Simulation summary

Q: What does MS2 give for CsCl-type CsAu (Pm-3m)?
A: The V/N is 38.7 Å³/atom.
In the lab, it shows a volume of 38.71 Å³/atom (diffraction).

Task: estimate the r2SCAN meta-GGA result for SnZn2O4 (Cmmm).
Answer: V/N 11.8 Å³/atom

Q: What does HSEsol give for Hg3CdSe4 (I-42m)?
A: The V/N is 28.3 Å³/atom.

Task: estimate the r2SCAN meta-GGA result for NiTi2Si2 (P4/mbm).
Answer: V/N 13.7 Å³/atom

Task: estimate the GGA-PBEsol result for VRb2Cl4Br2 (I4/mmm).
Answer: V/N 27.8 Å³/atom

Task: estimate the GGA-PBEsol result for Ti2C (Pnma).
Answer: V/N 12.9 Å³/atom

Q: What does r2SCAN meta-GGA give for Pd5Pt2Fe2 (C2/m)?
A: The V/N is 14.5 Å³/atom.

Task: estimate the SevenNet-l3i5+D3(BJ) (machine-learned potential) result for LiNa3C2O6 (P-6m2).
Answer: V/N 12.0 Å³/atom

Task: estimate the PET-MAD-S 1.6 (machine-learned potential) result for CuAg (Cmmm).
Answer: V/N 14.4 Å³/atom

Q: What does r²SCAN+rVV10 give for Cu3NiPt (Imm2)?
A: The V/N is 12.0 Å³/atom.

Q: What does GGA-PBEsol give for Ga5PAs3Sb (Cm)?
A: The V/N is 23.2 Å³/atom.

Task: estimate the r2SCAN meta-GGA result for Ag3Te (I4/mmm).
Answer: V/N 20.8 Å³/atom

Task: estimate the GGA-PBEsol result for SrHOI (Pnma).
Answer: V/N 21.4 Å³/atom

Q: What does GGA-PBEsol give for Mo2NbTa3 (P4/mmm)?
A: The V/N is 16.7 Å³/atom.

Task: estimate the WC result for Al5PSb4 (Imm2).
Answer: V/N 27.5 Å³/atom

Task: estimate the GGA-PBEsol result for CuPt4Pd3 (Fmmm).
Answer: V/N 14.4 Å³/atom